Calculated properties

r²SCAN+rVV10 run on C18H10S4 (P-1, #2) finished: volume = 11.9 Å3/atom
DFT-PBEsol run on Ba2Sr4N3H3 (C2/m, #12) finished: volume = 19.8 Å3/atom
WC run on antiperovskite Ba3SnO (Pm-3m, #221), biaxially strained by +1.5% in the (001) plane finished: volume = 32.1 Å3/atom [experiment: unstrained Ba3SnO (Pm-3m): volume = 32.34 Å³/atom (diffraction)]
DFT-r2SCAN run on Mo2WCo5Ni4 (Pmm2, #25), 2 GPa finished: volume = 11.3 Å3/atom